First-principles data

LDA run on As8Te9 (space group R-3m) finished: volume = 26.0 Å³ per atom
PBEsol run on CaCd2P2 (space group P-3m1) finished: volume = 21.7 Å³ per atom [experiment: volume 22.28 Å³/atom (diffraction)]
PET-OMat-S (machine-learned potential) run on HfZr2CrN4 (space group C2/m) finished: volume = 11.3 Å³ per atom
PBE run on TaNb5P6 (space group Imm2), (010) biaxial strain, ε = -1.2% finished: volume = 15.7 Å³ per atom
PBEsol run on B2 IrAl (space group Pm-3m) finished: volume = 13.4 Å³ per atom
PET-OMAD-S (machine-learned potential) run on Zn2SnGeO6 (space group R3) finished: volume = 10.4 Å³ per atom
PBE run on Ag2TaNbO6 (space group C2/c) finished: volume = 14.6 Å³ per atom
PBEsol run on SnTi2O6 (space group C2), (001) biaxial strain, ε = +1% finished: volume = 19.2 Å³ per atom
PBEsol run on Co3SeSn2Te (space group R3m), (10-10) biaxial strain, ε = -4.5% finished: volume = 16.1 Å³ per atom
LDA run on PbGeSe2 (space group P4/mmm) finished: volume = 24.3 Å³ per atom
PBE run on VNb (space group P21/m) finished: volume = 15.9 Å³ per atom
PBE run on monoclinic HfO2, +1.5% axial strain in the [100] direction finished: volume = 11.9 Å³ per atom [experiment: unstrained HfO2 (P21/c): volume 11.53 Å³/atom (diffraction)]
PBE run on TaSi2C3 (space group P3m1), (11-20) biaxial strain, ε = -0.5% finished: volume = 11.7 Å³ per atom
PBEsol run on WMoN2 (space group P-3m1) finished: volume = 9.9 Å³ per atom
PBE run on MgSnN2 (space group R3m), 7.5 GPa finished: volume = 13.7 Å³ per atom
PBE run on SnGeBi4Te8 (space group C2/m) finished: volume = 32.7 Å³ per atom